Simulation summary

crystal, symmetry, system, experiment, functional, remark, result
In2BAs3, P3m1, +0.5% uniaxial strain along [0001], -, PBE, -, mean density of states in a window of roughly ±0.2 eV centred on EF 0.066 states/eV per atom
gallium aluminum antimonide (GaAlSb2), "Cm, monoclinic", -2% biaxial strain in the (001) plane, -, PBE, -, theoretical energy band gap 0.00 eV
defect chalcopyrite HgAl2S4, -, at 2 GPa, -, optB88-vdW, -, theoretical lowest direct bandgap 2.266 eV
cotunnite (PbCl2), Pnma, +1.5% biaxial strain in the (001) plane, unstrained PbCl2 (Pnma): volume 25.91 Å³/atom (diffraction), r2SCAN, -, atomic volume 27.1 Å^3/atom
lead hafnium tin oxide (Pb2HfSnO6), "P4/mmm, tetragonal", -, -, PBEsol, -, formation energy from the elements -2.05 eV/atom
WP2, Cmc21, -, "band gap 0 eV (a metal, no gap)", optB88-vdW, -, theoretical energy band gap 0.00 eV
silver(I) fluoride, "Pm-3m, cubic", +1% biaxial strain in the (001) plane, -, LDA, -, elastic strain energy 1.056 meV per atom; mean in-plane stress σ∥ (positive = tensile) 1.302 GPa
corundum-type gallium(III) oxide, -, -, "band gap 5.1 eV (α, corundum)", WC, -, theoretical energy band gap 2.27 eV
SnSi5Ge6, "P-4m2, tetragonal", +2.25% shear strain between [110] and [001], -, PBE, doubtful: the gap is so narrow that the bands may be inverted, electron effective mass 0.13 mₑ
rubidium lanthanum tin oxide (RbLaSn2O6), "P4/mmm, tetragonal", +1.5% biaxial strain in the (100) plane, -, MACE-MPA-0 (machine-learned potential), -, elastic strain energy 5.578 meV per atom; mean in-plane stress σ∥ (positive = tensile) 4.110 GPa
Li3La, P4/mmm, -, -, PBE, -, atomic volume 26.9 Å^3/atom
SnMgSeTe, R3m, -, -, PBEsol, -, density 5.555 g/cm3; mean nearest-neighbour (NN) spacing 2.891 Å; unit-cell parameter a 4.190 Å; length of lattice vector c 20.62 Å; average distance from the Mg site to its 6 nearest neighbors 2.882 Å
titanium orthosilicate, "P-6m2, hexagonal", "+3% uniaxial strain along [1-100], other dimensions held", -, LDA, -, mean nearest-neighbour (NN) spacing 1.667 Å; minimum first-shell distance around Ti 1.800 Å; largest Ti–ligand distance in the first coordination shell 1.814 Å
iron(II) disulfide, "Pnnm, orthorhombic", on the lattice of FeSe2, "unstrained FeS2 (Pa-3): longitudinal speed of sound 7.87 km/s (from the elastic moduli and density), transverse speed of sound 5.01 km/s (from the shear modulus and density); unstrained FeS2 (pyrite, Pa-3): shear modulus 125.7 GPa (single crystal, 298 K), Young's modulus 286.8 GPa (298 K, average value), Poisson's ratio 0.15", PBEsol, -, arithmetic mean of the Voigt and Reuss shear moduli 77.87 GPa; polycrystalline Young's modulus (Hill) 157.2 GPa; Poisson's ratio (Hill) 0.009; polycrystalline longitudinal sound velocity 6.139 km s⁻¹; shear sound speed (polycrystalline) 4.320 km s⁻¹
NaLi2H3, P-3m1, -2% uniaxial strain along [11-20], -, PBEsol, -, atomic volume 9.7 Å^3/atom
cesium tin arsenide (Cs2SnAs2), "Ibam, orthorhombic", -, -, r2SCAN, -, formation energy from the elements -0.59 eV/atom
iron nickel boride (Fe2NiB), "I-4, tetragonal", +0.5% biaxial strain in the (001) plane, -, SevenNet-l3i5 (machine-learned potential), -, atomic volume 9.6 Å^3/atom
yttrium gallium oxide (Y3GaO6), "R3, rhombohedral", -, -, r2SCAN, doubtful, harmonic average of the effective mass of holes over crystal directions 2.748 mₑ
magnesium cadmium mercury selenide (MgCd2Hg3Se6), "P3m1, trigonal", -, -, PBE+D3(BJ)+SOC, -, theoretical energy band gap 0.00 eV
triiron silicide, "Pm-3n, cubic", -, "Fe3Si (D0_3, Fm-3m): saturation moment per atom 1.15 μB (polycrystal, 300 K, MPMS magnetometry)", PBE, -, magnetization M 1.53 Bohr magnetons per atom
tin tungsten oxide (SnWO5), "Pm, monoclinic", -, -, PET-OMat-S (machine-learned potential), -, atomic volume 14.2 Å^3/atom
yttrium gallium aluminum nitride (YGaAlN3), "Cm, monoclinic", +1.5% uniaxial strain along [001], -, LDA, -, theoretical energy band gap 2.41 eV
strontium calcium nickel oxide (SrCa2Ni3O6), "Cmmm, orthorhombic", -, -, r2SCAN, doubtful: it includes the strain energy of another functional's geometry, formation energy from the elements -2.04 eV/atom
Hf2ZrTaO8, Pmm2, "+1% biaxial strain in the (001) plane, other dimensions held", -, PBE, doubtful, mean density of states in a window of roughly ±0.4 eV centred on EF 0.291 states/eV per atom
Ga2Al2N3P, "P3m1, trigonal", -, -, PET-OMat-S (machine-learned potential), -, formation energy from the elements -0.70 eV/atom
YSc4N5, I4/m, -, -, r2SCAN, -, atomic volume 12.1 Å^3/atom
TaNb5As2P4, "Imm2, orthorhombic", -, -, SevenNet-0 (machine-learned potential), -, bulk modulus 175 GPa
Pt-Li-Zn compound Pt2LiZn, "P4/mmm, tetragonal", -, -, r2SCAN, -, atomic volume 13.3 Å^3/atom
Sn3SSe2, "Immm, orthorhombic", -, -, rev-vdW-DF2, -, theoretical energy band gap 0.00 eV
ZnGeN2, R-3m, +1.5% biaxial strain in the (10-10) plane, -, r2SCAN, doubtful, harmonic average of the effective mass of holes over crystal directions 0.618 mₑ
spinel ZnCr2Se4, -, -, "saturation moment per atom 0.8571 μB (spinel, 2 K, magnetisation)", SCAN, -, magnetization M 0.86 Bohr magnetons per atom
Li4ZrO4, Cmcm, -, -, MACE-MPA-0 (machine-learned potential), -, atomic volume 11.2 Å^3/atom